1. francium bismuth chloride FrBiCl6 [R-3]: SOGGA (remark: doubtful) static dielectric constant 7
2. francium lutetium sulfide FrLuS2 [P63/mmc]: r2SCAN volume 29 Å³ per atom
3. CaIn2O4 [Cmcm]: r²SCANh theoretical smallest direct gap 3.286 eV [observed: CaIn2O4 (orthorhombic, Pnma): band gap 3.88 eV (powder, diffuse reflectance)]
4. BaCa3Si8 [R32]: r²SCAN+rVV10+SOC formation energy -0.4 eV per atom